DFT results

Task: estimate the r2SCAN result for a C2Ca(110) slab (space group I4/mmm).
Answer: surface energy σ 0.46 J/m2

As measured, Hf3SnO8 (alloy, Pbcn) has a static permittivity of 13 (dielectric measurement).
Q: What does r2SCAN give for Hf3SnO8 (space group P2)?
A: The static dielectric constant ε0 is 18.6.

Q: What does r2SCAN give for AlW5 (space group Cmmm)?
A: The smallest unscreened plasma frequency for any polarisation direction is 3.16 eV, the plasma frequency maximized over polarization directions is 4.46 eV, the Drude plasma frequency for E ∥ a is 4.46 eV, the plasma energy along the b direction is 3.16 eV, the plasma energy along the c direction is 4.12 eV and the rms electron velocity at the Fermi level is 4.80 10⁵ m/s.

Q: What does r2SCAN+rVV10 give for a CdTe4Y5(110) slab (space group I4/m)?
A: The surface energy σ is 0.77 J/m2.

Task: estimate the DD-r2SCANH with spin-orbit coupling result for ZnAl2Se4 (space group I-4).
Answer: smallest vertical gap relative to the band gap Eg, both from DD-r2SCANH 0.00 eV

Q: What does Boltzmann equation in r2SCAN+rVV10 give for In2Te2S (space group Cc) (temperature: 300)?
A: The average κL at room temperature (BTE, r2SCAN) is 2.28 W/m·K, the κ_lat along the lowest-conductivity axis (T = 300 K, BTE, r²SCAN) is 1.73 W/m·K, the ratio of maximum to minimum directional lattice thermal conductivity at room temperature from the Boltzmann transport equation with the r2SCAN functional is 1.68, the r2SCAN+vdW average phonon linewidth-to-frequency ratio at room temperature is 1.8 % and the coherence fraction κC/(κP + κC) at room temperature in vdW-corrected r2SCAN is 2.26 %.

Q: What does r2SCAN give for CaC4O4 (space group I41/amd)?
A: The atomic volume is 13.5 A^3/atom.

Experiment gives LiNb3O8 (P21/c) a band gap of 3.71 eV (powder, diffuse reflectance).
Task: estimate the HSE06 result for LiNb3O8 (space group P2_1/c).
Answer: calculated Eg^dir 4.69 eV and calculated Eg^SOC 4.64 eV

Task: estimate the r2SCAN result for CeCu2K2S4 (space group C2/m).
Answer: shear modulus 22 GPa and Young's modulus 57 GPa

Q: What does r2SCAN give for Cd4S5Zn (space group Cmc2_1)?
A: The formation energy is -0.84 eV atom⁻¹.

Q: What does r2SCAN, static, by perturbation theory give for AsAuS (space group Pca2_1)?
A: The maximum co-polarised NLO coefficient d in the static limit is 137.14 pm/V and the static Kurtz–Perry effective NLO coefficient dKP is 60.53 pm/V.

Q: What does r2SCAN+rVV10 give for Lu2Se4Sr (space group Pnma)?
A: The formation energy is -2.21 eV atom⁻¹.

Task: estimate the r2SCAN+rVV10 result for a EuGe2-type Ge2Sr(11-22) slab.
Answer: electron work function 3.17 eV

Q: What does r2SCAN give for an AlFeNb6(210) slab (space group Pm-3)?
A: The electron work function is 4.10 eV.

Q: What does r2SCAN give for MgO3Sn2 (space group Cmcm)?
A: The shear modulus is 20 GPa and the Young's modulus is 51 GPa.

Q: What does G0W0 with spin-orbit coupling give for NaZn2GaSe4 (space group I-42m)?
A: The calculated band gap is 2.72 eV.

Q: What does r2SCAN give for O12Sb5Y3 (space group I-43m)?
A: The shear modulus is 47 GPa and the Young's modulus is 116 GPa.

Task: estimate the r2SCAN result for InAlO2 (space group R-3m) (remark: without scattering by electrons; metallic, and in good metals electrons carry most of the heat; the lattice part leaves out scattering by electrons, so may be too high).
Answer: aa component of the lattice thermal conductivity tensor at room temperature (BTE with r2SCAN force constants) 42.47 W/m·K, κ_lat,b (300 K, BTE, r2SCAN) 42.47 W/m·K, κL,c(300 K) from DFT (r2SCAN) + phonon BTE 24.84 W/m·K, average LTC at room temperature excluding isotope scattering, from r2SCAN Boltzmann transport calculations 36.66 W/m·K and maximum directional lattice thermal conductivity at room temperature from the Boltzmann transport equation with r2SCAN 42.47 W/m·K

Task: estimate the r2SCAN+U result for Gd4Mo4O11 (space group Pbam).
Answer: largest site-resolved magnetic moment 6.86 μB and μ0M 0.00 T

Q: What does r2SCAN give for La3RuAg (space group Pnma)?
A: The superconducting gap variation across the Fermi surface (r2SCAN, SOC-corrected where applicable) is 24 %, the intrinsic London penetration depth from r²SCAN, with any correction for spin-orbit coupling is 120 nm, the clean-limit coherence length (r2SCAN, with any SOC correction) is 74 nm, the electron–phonon coupling constant times mean square phonon energy (r2SCAN, including any spin–orbit correction) is 54 meV² and the electron-phonon-coupling-weighted log-average phonon energy is 6.4 meV.

Q: What does HSE06 give for HgO2Zn (space group R-3m)?
A: The κ_lat (a axis, 300 K, HSE06 BTE) is 5.06 W/m·K, the BTE-calculated LTC along the b axis at room temperature using HSE06 is 5.06 W/m·K, the BTE-predicted c-direction phonon thermal conductivity κph at room temperature in HSE06 is 10.73 W/m·K, the thermal-conductivity-weighted median phonon mean free path at room temperature from HSE06 BTE calculations is 23.2 nm, the orientation-averaged phonon thermal conductivity at room temperature excluding phonon-isotope scattering (BTE with the HSE06 hybrid functional) is 7.01 W/m·K and the four-phonon scattering fraction for heat-carrying phonons at room temperature (BTE, HSE06) is 9.3 %.

Task: estimate the r2SCAN result for Zr6CuO (space group P-1).
Answer: formation energy -0.73 eV atom⁻¹

Q: What does an NMR calculation (GIPAW in r2SCAN-L) give for Ag2CdS4Si (space group I-42m) (element: Cd)?
A: The ¹¹³Cd shielding span Ω is 127.3 ppm.

Q: What does r2SCAN give for Ni2O5Sr3 (space group Immm)?
A: The shear modulus is 76 GPa and the Young's modulus is 188 GPa.